First-principles data

Pd3FeZn2 [P4/mmm] | HSEsol (remark: doubtful: the run may have ended in a false, metastable or unconverged electronic or spin state; without LO-TO splitting) | maximum zone-center phonon frequency (no LO-TO splitting) 233 cm⁻¹
rock-salt lead(II) selenide [Fm-3m, no. 225], biaxially strained by -0.5% in the (110) plane | HSE06 | calculated band gap 0.64 eV [measured: unstrained PbSe (NaCl type, Fm-3m): band gap 0.26 eV (at L)]
Lu2Hf2O7 (lutetium hafnate) [C2/m, no. 12] | MACE-MPA-0 (machine-learned potential) | formation energy -3.72 eV/atom
InSbTe3 [R3m, no. 160], [1-100], [0001] shear strain component = +1.5% | rVV10 | density of states N(E) averaged over approximately EF ± 0.2 eV 0.165 states/eV per atom | total energy per atom referenced to zero strain 0.048 meV per atom | σ_shear 0.035 GPa
LaTaO4 [I41/amd] | WC | calculated smallest valence-to-conduction band gap at the same k-point 4.513 eV
BiGa3Te6 [R3m, no. 160] | r²SCAN+rVV10 | softest optical mode frequency at q = 0 (negative if unstable) -70.92 cm⁻¹
ordered Mg0.25Hg0.25Zn0.5Se [P3m1, no. 156] | PBEsol | electron effective mass m* 0.06 m_e
AlBiTeZn [R3m, no. 160] | rSCAN (remark: doubtful: it includes the strain energy of another functional's geometry) | formation energy -0.27 eV/atom
Hf2TiSiO8 [I-4m2] | HSE06 (remark: doubtful: it includes the strain energy of another functional's geometry) | formation energy referenced to the I41/amd phases of HfSiO4 and HfTiO4 10.37 meV per atom
BrH2La [R-3m, no. 166] | r²SCAN+D3(BJ) | softest optical mode frequency at q = 0 (negative if unstable) 42.19 cm⁻¹
La4O4Se3 [Amm2, no. 38] | PET-MAD-S 1.6 (machine-learned potential) | V/N 20.9 Å^3/atom [measured: volume 21.19 Å³/atom (diffraction)]
CdSe7Y4 [Cm, no. 8] | PET-OMat-S (machine-learned potential) | formation energy -1.63 eV/atom